Compound	Space group	Theory	Remark	Energy of formation [eV per atom]	lab value
rock-salt lithium bromide	-	r2SCAN	-	-1.85	formation enthalpy = -350.2 kJ/mol (298 K)
Zn2SSe	P3m1, #156	PBEsol	-	-0.73	-
In3As2Sb	P1, #1	r2SCAN+D4	doubtful: it includes the strain energy of another functional's geometry	-0.31	-
NiFe	P-6m2, #187	rev-vdW-DF2	-	0.02	-
PbSiS4	I-4	PBEsol	-	-0.33	-
SbPbPO6	P312, #149	PBE	-	-1.53	-
lautite (CuAsS)	-	SevenNet-l3i5 (machine-learned potential)	-	-0.18	formation enthalpy = -64.3 kJ/mol (at 298 K, by electromotive force measurements)
Ga4P2AsSb	R3m, #160	PBEsol+D3	-	-0.26	-
NaLiCu2O2	Immm	r2SCAN	-	-1.16	-
SnCO4	C2/m, #12	PBE	doubtful: it includes the strain energy of another functional's geometry	-1.04	-
Mo4S3Te5	Pm, #6	PET-OMAD-S+D3(BJ) (machine-learned potential)	-	-0.53	-
TiNbO4	Pmn21	PBE	-	-2.79	-
TaNbC2	R-3m	r2SCAN	doubtful: it includes the strain energy of another functional's geometry	-0.71	-
TaNb2P3	Cc, #9	PBE	doubtful: it includes the strain energy of another functional's geometry	-1.00	-
ScPb2SbO6	P4/mmm, #123	PBEsol	-	-1.91	-
MgGeSe2	P3m1	PET-MAD-S 1.6 (machine-learned potential)	-	-0.68	-